Calculated properties

We ran SevenNet-0 (machine-learned potential) on ZnAl2O4 spinel (Fd-3m) (-2.4% biaxial strain in the (001) plane) and found that its volume is 9.6 Å³/atom. In experiments on unstrained ZnAl2O4 (Fd-3m), the volume is 9.44 Å³/atom (diffraction).
When YLaSi2O7 (C2) is calculated with SevenNet-0 (machine-learned potential), the volume is 14.1 Å³/atom.
When ordered Sn0.125Si0.375Ge0.5 (P-43m) (+2% (001) biaxial strain) is calculated with DFT-LDA, the volume is 22.9 Å³/atom.
We ran r2SCAN meta-GGA on TaSi2 (tantalum disilicide) (I4/mmm) and found that its volume is 14.6 Å³/atom. Measurements on TaSi2 (P6422) find a volume of 14.47 Å³/atom (diffraction).